First-principles data

[WC] LuSbSe (I4/mmm), cell parameters taken from ScSbSe: calculated E_gap = 0.00 eV
[DFT-HSE06] intermetallic AgCoZnGa (F-43m), cell parameters taken from IrCoZnGa: calculated E_gap = 0.00 eV
[HSEsol] yttrium aluminum nitride Y2AlN (C2/m): calculated E_gap = 0.00 eV
[WC] Sc3Al3PNO6 (Cm): calculated E_gap = 1.78 eV
[DFT-HSE06] strontium silicide SrSi (R-3m): calculated E_gap = 0.00 eV
[DFT-PBEsol] ruthenium oxide Ru2O3 (C2/c), cell parameters taken from Nb2O3: calculated E_gap = 0.00 eV
[optB88-vdW] Sn2Ge3SiN8 (R3m), under uniaxial strain of +1.5% in the [0001] direction: calculated E_gap = 1.35 eV
[MS1] indium gallium antimonide InGaSb2 (Pmc21): calculated E_gap = 0.00 eV [measured: Ga0.5In0.5Sb (alloy, F-43m): band gap 0.43 eV]
[DFT-PBEsol] intermetallic CuNiIn3 (P3m1): calculated E_gap = 0.00 eV
[evGW@r²SCAN] Al3GaO4 (P1): calculated E_gap = 4.85 eV
[DFT-r2SCAN] intermetallic Ru2Pt (C2/c): calculated E_gap = 0.00 eV
[DFT-PBEsol] Ga2Se2Te (I41md): calculated E_gap = 1.59 eV
[r²SCAN+SOC] cadmium tin iodide CdSn2I6 (C2/m), under uniaxial strain of -1% in the [100] direction: calculated E_gap = 1.73 eV
[SCAN] yttrium nickel mercury germanide YNiHgGe2 (I-4m2): calculated E_gap = 0.00 eV
[GW (G₀W₀@HSE06)] As2Se3 (C2/m): calculated E_gap = 1.22 eV [measured: As2Se3 (P21/c): band gap 1.99 eV (single crystal, 10 K, electroabsorption)]
[DFT (LDA)] cesium zirconium selenide Cs2ZrSe3 (Cmcm): calculated E_gap = 1.31 eV
[r²SCAN+SOC] barium strontium platinum chloride BaSrPtCl (P21/m): calculated E_gap = 0.00 eV
[HISS] wurtzite GaN, under +6.75% shear between [11-20] and [1-100]: calculated E_gap = 3.82 eV [measured: unstrained GaN (2H, P63mc): band gap 3.39 eV (300 K)]
[r²SCAN+D3(BJ)] calcium titanium vanadium oxide CaTiV2O8 (I-4m2), cell parameters taken from CaZrV2O8: calculated E_gap = 1.87 eV
[DFT (LDA)] PdSeO3 (P21/m), biaxially strained by -2.4% in the (001) plane: calculated E_gap = 0.73 eV [measured: PdSeO3 (P21/m): optical gap 2.71 eV (nanostructure, 2 layers, UV-vis absorption)]
[rVV10] PS2 (C2): calculated E_gap = 1.67 eV
[HSE12s] Ga4BP4Sb (R3m), at p = 9 GPa: calculated E_gap = 0.00 eV
[DFT (LDA)] molybdenum carbide Mo2C (P-31m): calculated E_gap = 0.00 eV [measured: Mo2C (phase not stated): band gap 0 eV (a metal, no gap)]
[DFT-HSE06] Sr4CdPbP2As2 (Pm): calculated E_gap = 1.23 eV